{"compound": "CoAsS", "space_group": "Pmn2_1", "method": "GGA-PBEsol", "density of states within about 0.2 eV of the Fermi level [states/eV per atom]": 0.087}
{"compound": "Ag2HgGeSSe3", "space_group": "Cm", "system": "(001) in-plane biaxial strain of +0.5%", "method": "r²SCAN", "volume [Å³ per atom]": 25.6}
{"compound": "PbBiVO5", "space_group": "P-1", "system": "under 10 GPa pressure", "observed": "PbBiVO5 (P-1): a = 5.609, b = 7.111, c = 7.298 Å (298 K, X-ray and neutron diffraction, on the paper's own axes)", "method": "GGA-PBEsol", "lattice constant a [Å]": 5.381, "lattice constant b [Å]": 6.712, "lattice constant c [Å]": 7.038, "density [g/cm³]": 8.613, "mean distance to the nearest neighbour [Å]": 1.898, "shortest distance from O to its first shell of neighbours [Å]": 1.690}
{"compound": "Si3Se4", "space_group": "Pbam", "method": "LDA", "remark": "doubtful: it relaxed to a cell whose proportions differ from the given one's by over 8%; without LO-TO splitting", "top optical phonon [cm⁻¹]": 385}
{"compound": "NbVW2", "space_group": "P4/mmm", "method": "HSE", "density of states within about 0.2 eV of the Fermi level [states/eV per atom]": 0.650, "mean Fermi velocity [10⁵ m/s]": 6.768}
{"compound": "Ni2Cu2Al", "space_group": "I4/mmm", "system": "-2% biaxial strain in the (001) plane", "method": "EAM (force field)", "energy relative to the unstrained cell [meV/atom]": 1.045, "mean in-plane stress, positive in tension [GPa]": -0.530}
{"compound": "Zr6Sn2O", "space_group": "P-3m1", "method": "r²SCAN", "energy of formation [eV per atom]": -0.99}
{"compound": "CuAg", "space_group": "P-6m2", "method": "GGA-PBEsol", "resistivity at 300 K [μΩ cm]": 3.3}